DFT results

optB88-vdW run on TiNbAl6 (Cmmm, no. 65), uniaxial strain ε = -1% along [100] finished: volume = 16 Å³ per atom
DFT-PBEsol run on PtCuCo (F-43m, no. 216) finished: volume = 14 Å³ per atom
PBE+D3 run on rock-salt LuN finished: volume = 13 Å³ per atom [measured: volume 13.53 Å³/atom (diffraction)]
MACE-MPA-0+D3(BJ) (machine-learned potential) run on Sr2PbTiO6 (I4/m, no. 87) finished: volume = 13 Å³ per atom
MACE-MPA-0 (machine-learned potential) run on LaYCuO4 (Aem2, no. 39) finished: volume = 13 Å³ per atom
DFT-PBEsol run on CrSi2 (P6422), -0.75% biaxial strain in the (0001) plane finished: volume = 11 Å³ per atom [measured: unstrained CrSi2 (P6422): volume 12.02 Å³/atom (diffraction)]
PET-MAD-S 1.6 (machine-learned potential) run on Ba3CdF8 (Pm-3m, no. 221) finished: volume = 18 Å³ per atom
rigid-ion Morse (force field) run on Ba3ZrTi2O9 (Pmm2), at 1.5 GPa (remark: doubtful) finished: volume = 13 Å³ per atom
DFT-r2SCAN run on LiSnN (P63mc, no. 186) finished: volume = 15 Å³ per atom
DFT-PBE run on SrZnOTe (Cmcm, no. 63) finished: volume = 23 Å³ per atom
DFT-PBE run on Sr2Ti2O3Se3 (Cmmm, no. 65), at 1.5 GPa finished: volume = 18 Å³ per atom
DFT-PBEsol run on BaTeF6 (Fdd2, no. 43), uniaxial strain ε = -1% along [010] finished: volume = 16 Å³ per atom [measured: unstrained BaTeF6 (Fdd2): volume 16.11 Å³/atom (diffraction)]
CHGNet 0.3.0 (machine-learned potential) run on normal spinel MgIn2O4, at 10 GPa finished: volume = 12 Å³ per atom
AM05 run on Cu finished: volume = 11 Å³ per atom [measured: volume 11.81 Å³/atom (diffraction)]
PET-OMAD-S (machine-learned potential) run on NaPt3Al (P6/mmm), +1% uniaxial strain along [0001] finished: volume = 17 Å³ per atom
MACE-MPA-0 (machine-learned potential) run on ZnTe (F-43m), -0.75% biaxial strain in the (001) plane finished: volume = 30 Å³ per atom [measured: unstrained ZnTe (F-43m): volume 28.22 Å³/atom (diffraction)]
PET-MAD-S 1.6 (machine-learned potential) run on ordered Hf0.5Zr0.25Ti0.25O2 (P-4m2, no. 115) finished: volume = 11 Å³ per atom
DFT-r2SCAN run on PbIrPAs (P3m1, no. 156) finished: volume = 25 Å³ per atom
PET-OMat-S (machine-learned potential) run on Mg2CdZn5Te8 (R3m) finished: volume = 32 Å³ per atom
DFT-PBEsol run on MgLu2Al (Fm-3m) finished: volume = 22 Å³ per atom
DFT-PBEsol run on Au2PbPAs (Amm2, no. 38) finished: volume = 22 Å³ per atom
DFT-PBEsol run on La2ScTi (Pmm2, no. 25) finished: volume = 26 Å³ per atom
DFT-PBEsol run on CoSi2 (P-3m1, no. 164), at 4 GPa finished: volume = 12 Å³ per atom [measured: CoSi2 (Fm-3m) at ambient pressure: volume 12.87 Å³/atom (diffraction)]
PET-MAD-S 1.6 (machine-learned potential) run on ordered Hf0.75Zr0.25O2 (P-42m, no. 111), (001) in-plane biaxial strain of +1% finished: volume = 11 Å³ per atom